- NiFe$_2$WN$_4$ (I-42m, tetragonal): r2SCAN maximum local magnetic moment 3.13 μB, volume magnetization μ$_{0M}$ 0.00 T, absolute value of the spin polarization at E$_F$ 0.0 %, energy change from FM to the most stable non-FM ordering -144 meV per magnetic atom
- Ba$_2$GdCu$_3$O$_6$ (P4/mmm, tetragonal): r2SCAN maximum local magnetic moment 6.89 μB, volume magnetization μ$_{0M}$ 0.00 T, energy change from FM to the most stable non-FM ordering -126 meV per magnetic atom
- FeB$_2$ (P6/mmm, hexagonal): r2SCAN maximum local magnetic moment 1.94 μB, volume magnetization μ$_{0M}$ 1.03 T
- ZnNi2O3 (P-3m1): r2SCAN+U maximum local magnetic moment 1.67 μB, volume magnetization μ$_{0M}$ 0.00 T, energy change from FM to the most stable non-FM ordering -58 meV per magnetic atom
- MnRhAs (P4/nmm, tetragonal): r2SCAN maximum local magnetic moment 3.80 μB, volume magnetization μ$_{0M}$ 0.90 T, absolute value of the spin polarization at E$_F$ 1 %, energy change from FM to the most stable non-FM ordering 22 meV per magnetic atom [expt.: MnRhAs (P-62m): ordered moment 3.55 μB (for Mn, roughly, at 6 K, by neutron diffraction)]
- K$_2$Mo$_4$O$_{11}$ (Cc, monoclinic): r2SCAN+U maximum local magnetic moment 1.46 μB, volume magnetization μ$_{0M}$ 0.22 T
- KMnCl$_3$ (Pnma, orthorhombic): r2SCAN+U+rVV10 (remark: the magnetic order is undecided) maximum local magnetic moment 4.43 μB, volume magnetization μ$_{0M}$ 0.00 T, energy change from FM to the most stable non-FM ordering 0.0 meV per magnetic atom [expt.: ordered moment 4.6 μB (α, for Mn)]
- Gd$_6$PdAl$_2$ (Immm, orthorhombic): r2SCAN maximum local magnetic moment 7.40 μB, volume magnetization μ$_{0M}$ 0.00 T, absolute value of the spin polarization at E$_F$ 0.0 %, energy change from FM to the most stable non-FM ordering -21 meV per magnetic atom